Computed values

| Compound | Symmetry | System | Theory | V/N [Å3/atom] | expt. |
|---|---|---|---|---|---|
| orthorhombic potassium sodium phosphide (KNa2P) | No. 59 | +1.5% biaxial strain in the (001) plane | WC | 28 | - |
| rhombohedral Al2GaB2N5 | No. 160 | - | PET-OMat-S (machine-learned potential) | 9 | - |
| rhombohedral tantalum sulfide (TaS2) | No. 166 | -2.4% biaxial strain in the (0001) plane | HSE06+D3(BJ) | 18 | unstrained TaS2 (Fmm2): volume = 35.06 Å³/atom (diffraction) |
| orthorhombic V5Cu intermetallic | No. 65 | - | rev-vdW-DF2 | 13 | - |
| rhombohedral Pb3MgSeTe3 | No. 160 | - | DFT (PBEsol) | 39 | - |
| tetragonal ordered CuS0.5Te0.5 | No. 115 | - | PET-OMat-S (machine-learned potential) | 21 | - |
| rhombohedral InLuC3N6 | No. 146 | - | PET-MAD-S 1.6 (machine-learned potential) | 14 | - |
| tetragonal Ti3Mn2Pd intermetallic | No. 123 | - | SevenNet-0 (machine-learned potential) | 14 | - |
| rhombohedral ordered MoS1.75Te0.25 | No. 160 | - | HSE06 hybrid DFT | 19 | - |
| trigonal Zr2Hf2CN3 | No. 164 | - | OFR2 | 12 | - |
| CaAgInSe3 | Cm | - | r2SCAN meta-GGA | 30 | - |
| rhombohedral Hf2V3Co intermetallic | No. 166 | - | MACE-MPA-0 (machine-learned potential) | 16 | - |
| rhombohedral InB4NAs4 | No. 160 | +1.2% biaxial strain in the (10-10) plane | MACE-MPA-0 (machine-learned potential) | 15 | - |
| monoclinic MoCr5 intermetallic | No. 12 | - | HSE06 hybrid DFT | 12 | - |
| hexagonal scandium indium oxide (ScInO2) | No. 194 | - | HSE03 | 14 | - |
| tetragonal La5YAu4Li2 intermetallic | No. 107 | - | r2SCAN meta-GGA | 27 | - |
| rhombohedral calcium zirconium nitride (CaZrN2) | No. 166 | +0.5% biaxial strain in the (0001) plane | AM05 | 13 | - |
| trigonal SnPb2SSe2 | No. 164 | -1% biaxial strain in the (10-10) plane | DFT (PBEsol) | 26 | - |
| In4PAsSb2 | Cm | - | DFT (PBEsol) | 31 | - |
| cubic Ca4H3F5 | No. 215 | - | MS2 | 13 | - |
| tetragonal ordered Sn0.3Si0.7 | No. 119 | - | GFN1-xTB (tight binding) | 25 | - |
| ottemannite Sn2S3 | No. 62 | -0.5% biaxial strain in the (001) plane | r2SCAN+rVV10 | 24 | unstrained Sn2S3 (Pnma): volume = 23.34 Å³/atom (diffraction) |
| tetragonal MgAgCu2 intermetallic | No. 119 | - | r2SCAN meta-GGA | 14 | - |
| tetragonal LaAuGa6 intermetallic | No. 123 | at 15 GPa | r2SCAN meta-GGA | 17 | - |
| orthorhombic Ga3NPAs | No. 44 | - | PET-OMAD-S (machine-learned potential) | 18 | - |
| monoclinic BiSb3STe5 | No. 6 | - | r2SCAN+rVV10 | 32 | - |
| RuIrAu2 | I-4m2 | - | HSE12s | 15 | - |
| monoclinic ordered In0.5Al0.5Te | No. 12 | - | HSE06 hybrid DFT | 29 | - |
| VMoPt4 | Pmmm | - | r2SCAN meta-GGA | 15 | - |
| monoclinic Ca4IrRh3Ag2 intermetallic | No. 8 | - | MACE-MPA-0 (machine-learned potential) | 22 | - |
| tetragonal lead mercury selenide (Pb6HgSe7) | No. 139 | - | HSE06 hybrid DFT | 29 | - |
| tetragonal AlZrZn2 intermetallic | No. 123 | - | r2SCAN meta-GGA | 17 | - |